1. V (Im-3m), (001) surface, 5.9 Å film: r²SCAN+rVV10 (remark: doubtful) vacuum work function 3.89 eV; vs measured: V (Im-3m): work function = 4.3 eV
2. hexagonal Ca2Cu2PAs(11-20) slab (P-6m2), 4.1 Å film: BEEF-vdW electron affinity χ 3.40 eV
3. CaZnSn (F-43m), (110) surface, 9.3 Å film: HSE06 hybrid DFT electron affinity χ 3.37 eV
4. orthorhombic CsPdCl3(010) slab (Ibam), 13.6 Å film: DFT (PBEsol) surface energy σ 0.15 J/m²
5. tetragonal Fe4Al3Si(110) slab (P4/mmm), 9.9 Å film: DFT-LDA density of states N(E) averaged over approximately EF ± 0.2 eV 0.993 states/eV per atom, spin polarisation of the electronic states near the Fermi level -43.66 %, largest on-site spin moment 1.819 μB
6. monoclinic ZrTe3 (P21/m), Hf-on-Zr substitution (HfZr), 1 in 8: PET-OMAD-S (machine-learned potential) (remark: doubtful: it includes the strain energy of another functional's geometry) substitutional energy 0.35 eV
7. cubic V4SiSe8 (F-43m): DFT (PBEsol) ΔHf -0.70 eV per atom
8. monoclinic TaSn2SSe5 (Cm), isolated sheet, 1 layer: r²SCAN+D3(BJ) ⟨dNN⟩ 2.592 Å, thickness between the outermost atoms 3.426 Å, lattice parameter a 3.700 Å, lattice parameter b 19.99 Å
9. orthorhombic CaAl2Se4 (Cccm), neutral Al-on-Se antisite defect (AlSe) (site 2 of 2), 28-atom cell, from the pure elements: r²SCAN+D3(BJ) (remark: doubtful: it includes the strain energy of another functional's geometry) ΔEf 5.10 eV
10. tetragonal MnNi2Ga3(110) slab (P4/mmm), 3.9 Å film: HSE06 hybrid DFT vacuum work function 4.44 eV
11. orthorhombic Pb6Sn2S7Se (Pmmm), In-on-Sn substitution (InSn), 1 in 4: r2SCAN meta-GGA substitutional energy -0.05 eV
12. orthorhombic MgHN(110) slab (Ama2), 8.8 Å film: PET-OMat-S+D3(BJ) (machine-learned potential) surface energy σ 1.29 J/m²